Computed values

| compound | symmetry | case | functional | result | observed |
|---|---|---|---|---|---|
| TaVH3 | P4/nmm | compare: mixture | PBEsol | GGA-PBEsol atomic volume 7.72 Å³/atom; E_f (PBEsol) -0.270 eV atom⁻¹ | - |
| SrPd3B2 | P6/mmm | wavelength: 532, thickness: 10 | PBEsol | C*ab 9; solar absorptance αs (flat surface) 44 %; visible light transmittance of a film 10 nm thick 31 %; photon-energy span of the hyperbolic band 0.00 eV; reflectivity difference ΔR between polarisations at λ = 532 nm 33 points | - |
| BaCaSiO4 | P3m1 | - | r2SCAN | density 4.39 g/cm³; E_hull (compound itself excluded from the hull) 47 meV/atom; atomization energy per atom 6.13 eV atom⁻¹ | - |
| dititanium nitride (Ti2N) | P-3m1 | - | r2SCAN | formation enthalpy -1.43 eV atom⁻¹ | Ti2N (P42/mnm): formation enthalpy = -397.4 kJ/mol (handbook value quoted as experimental) |
| BaMg2PbSn | P4/nmm | - | phonons alone in r2SCAN, at 300 K | electron mean free path λ at room temperature (r2SCAN) 11.9 nm | - |
| PbHgS2 | C2 | - | HSE06+D3 | calculated smallest valence-to-conduction band separation at the same k-point 1.82 eV; density 8.22 g/cm³ | - |
| BaPtCd2 | Cmcm | - | derived from r2SCAN and from Eliashberg theory (on PBEsol's linear response) | Bc(0 K) 1 mT | - |
| La2PdPtP2 | P-6m2 | - | r2SCAN | volume 21.2 Å³/atom | - |
| PtPoI | P4_2/mmc | - | r2SCAN+rVV10 | solar absorptance αs (flat surface) 50 %; quasi-static Q_LSPR (−ε1/ε2) at 633 nm 0.00; R at 633 nm 54 % | - |
| TaIr2Zn | Fm-3m | - | PBE | density 17.08 g/cm³; E_hull (compound itself excluded from the hull) 89 meV/atom; atomization energy per atom 6.40 eV atom⁻¹; electronic density of states at the Fermi level N(EF) 1.14 per eV per atom | - |
| ZrIn3 | I4/mmm | - | r2SCAN | √⟨v_F²⟩ 7.19 10⁵ m/s; ωp,mid/ωp,min 1.5 | - |
| Y2Se3Br | Immm | - | rev-vdW-DF2 | formation enthalpy -1.76 eV atom⁻¹ | - |